DFT results

NiAs-type scandium monotelluride, (0001) plane strained biaxially by +3% by PBEsol (remark: without LO-TO splitting) -> ω_max(Γ) 219 cm-1
ordered SrHf0.5Ti0.5O3 (I4/m) by PBEsol (remark: without LO-TO splitting) -> ω_max(Γ) 823 cm-1
W3Ta5 (Cmm2) by PET-OMat-S (machine-learned potential) (remark: without LO-TO splitting) -> ω_max(Γ) 186 cm-1
diphosphorus triselenide (P2_1/c) by PBE+D3(BJ) (remark: without LO-TO splitting) -> ω_max(Γ) 383 cm-1
lithium arsenide (P6/mmm) by LDA (remark: without LO-TO splitting) -> ω_max(Γ) 511 cm-1
SrCd2As2 (P-3m1), on the lattice of SrCd2Sb2 by SevenNet-0 (machine-learned potential) (remark: without LO-TO splitting) -> ω_max(Γ) 134 cm-1
B11 TiAg (P4/nmm) by MACE-MPA-0 (machine-learned potential) (remark: without LO-TO splitting) -> ω_max(Γ) 281 cm-1
SbFeO3 (R3c) by PET-OMat-S (machine-learned potential) (remark: not the ground state; without LO-TO splitting) -> ω_max(Γ) 669 cm-1
TeSe (P4/mmm) by PET-OMAD-S (machine-learned potential) (remark: without LO-TO splitting) -> ω_max(Γ) 137 cm-1
BaSrSnTiO6 (Pmmm) by MACE-MPA-0 (machine-learned potential) (remark: without LO-TO splitting) -> ω_max(Γ) 705 cm-1
delafossite CuInO2 (R-3m), -3% uniaxial strain along [0001], other dimensions held by PBE (remark: without LO-TO splitting) -> ω_max(Γ) 676 cm-1; vs observed: unstrained CuInO2 (3-layer polytype, R-3m): highest zone-centre phonon 678 cm⁻¹ (powder, Raman)
ordered Sn0.25Si0.75 (P3m1) by GFN1-xTB (tight binding) (remark: without LO-TO splitting) -> ω_max(Γ) 448 cm-1
ordered W0.5Mo0.5Se2, freestanding sheet, uniaxially strained by +2.4% along a shortest lattice vector by GFN1-xTB (tight binding) (remark: without LO-TO splitting) -> ω_max(Γ) 305 cm-1
LaMgSi (I41md) by MACE-MPA-0 (machine-learned potential) (remark: without LO-TO splitting) -> ω_max(Γ) 344 cm-1
TaZrSi2 (Pmc2_1) by MACE-MPA-0 (machine-learned potential) (remark: without LO-TO splitting) -> ω_max(Γ) 402 cm-1
FeNi (P4/mmm), constrained to the FePd lattice by SevenNet-l3i5 (machine-learned potential) (remark: without LO-TO splitting) -> ω_max(Γ) 55 cm-1
wurtzite cadmium telluride by LDA (remark: without LO-TO splitting) -> ω_max(Γ) 154 cm-1; vs observed: CdTe (F-43m): highest zone-centre phonon 141 cm⁻¹ (Raman scattering)
ZrTi (Pm-3m), at 15 GPa by EAM (force field) (remark: without LO-TO splitting) -> ω_max(Γ) 274 cm-1
WPCl, sheet, +2% biaxial strain in its plane by PBEsol (remark: without LO-TO splitting) -> ω_max(Γ) 390 cm-1
HfCuAl (F-43m) by PET-OMat-S (machine-learned potential) (remark: without LO-TO splitting) -> ω_max(Γ) 282 cm-1
MgCr4O8 (F-43m) by MACE-MPA-0 (machine-learned potential) (remark: without LO-TO splitting) -> ω_max(Γ) 548 cm-1
Mg3BIn (Pm-3m) by MACE-MPA-0 (machine-learned potential) (remark: without LO-TO splitting) -> ω_max(Γ) 504 cm-1
SrAg2Si2 (I4/mmm), +3% equibiaxial strain in (001), other strain components zero by PBEsol (remark: without LO-TO splitting) -> ω_max(Γ) 363 cm-1
Mo3MnN4 (P2/m) by SevenNet-0 (machine-learned potential) (remark: without LO-TO splitting) -> ω_max(Γ) 603 cm-1